First-principles data

## MgZn3O4 [Cm], (010) face
DFT-r2SCAN results
adsorption energy of whole CH4 in r2SCAN: -0.31 eV

## (NO2)AsF6 (nitronium hexafluoroarsenate) [P-1]
r2SCAN+rVV10 results
density: 3.25 g/cm³
cohesive energy: 3.58 eV/atom

## Hf2BBi [P6_3/mmc]
DFT-r2SCAN results
volume: 19.2 Å³/atom

## Cu2GaAlSe4 [I-4], (101) surface
r2SCAN+rVV10 results
surface energy: 0.59 J/m2

## Fe3Al2Si4 [Cmcm]
DFT-r2SCAN results
volume: 12.2 Å³/atom
expt.: volume = 12.81 Å³/atom (293 K, diffraction)

## pyrochlore gadolinium hafnate
DFT-HSE06 results
calculated band gap: 5.00 eV

## Sc2Ni2Si [Immm]
DFT-r2SCAN results
density: 5.12 g/cm³
energy above competing phases: 20 meV/atom
cohesive energy: 5.12 eV/atom
states at Fermi level: 0.74 per eV per atom

## Sc3AuN [Pm-3m]
DFT-r2SCAN results
volume: 16.9 Å³/atom

## zinc-blende beryllium sulfide [F-43m]
r2SCAN+rVV10 results
bulk modulus: 99 GPa
expt.: bulk modulus = 105 GPa

## Mn4FeGa [C2/m], (001) face
DFT-r2SCAN results
work function: 4.22 eV

## CuSbAs2 [I-42d], (112) face
r2SCAN+rVV10 results
surface energy: 0.56 J/m2

## WAl31 [Pm-3m]
DFT-r2SCAN results
magnetic moment: 0.00 μB/atom

## MgV2O5 [Cmcm]
DFT-r2SCAN results
density: 3.40 g/cm³
energy above competing phases: 32 meV/atom
cohesive energy: 5.89 eV/atom

## Zn15SnGe16As8P24 [P1], (1-21) face
DFT-r2SCAN results
remark: perhaps lowered by a distortion
surface energy: 0.80 J/m2

## cubic strontium titanate [Pm-3m], Na_i
a hydrogen-like model (on r2SCAN's band mass) results
remark: a hydrogen-like estimate
defect's donor level, below the conduction-band bottom: 0.00 eV
defect's deepest level, from the nearer band edge: 0.00 eV

## Y3Si5 [Fdd2]
DFT-r2SCAN results
bulk modulus: 87 GPa

## SnGe [F-43m]
DFT-r2SCAN results
shear modulus: 36 GPa
Young's modulus: 88 GPa

## ThTaN3 [Pm-3m]
DFT-r2SCAN results
volume: 13.2 Å³/atom

## MgO [F-43m]
r2SCAN+rVV10 results
formation energy: -2.85 eV/atom
expt.: MgO (Fm-3m): formation enthalpy = -601 kJ/mol (298 K)

## ZrPt8 [I4/mmm]
DFT-r2SCAN results
density: 19.39 g/cm³
energy above competing phases: -35 meV/atom
cohesive energy: 6.23 eV/atom
states at Fermi level: 0.93 per eV per atom

## Sr4AuCd3 [P4/mmm]
DFT-r2SCAN results
calculated band gap: 0.00 eV

## Ta3V7Si6 [Cm]
DFT-r2SCAN results
density: 8.06 g/cm³
energy above competing phases: 33 meV/atom
cohesive energy: 5.88 eV/atom
states at Fermi level: 0.50 per eV per atom

## Hf5O2 [C2/c], (20-1) face
r2SCAN+rVV10 results
work function: 4.35 eV

## MgV64Si31C32 [P-6m2]
DFT-r2SCAN results
formation energy: -0.58 eV/atom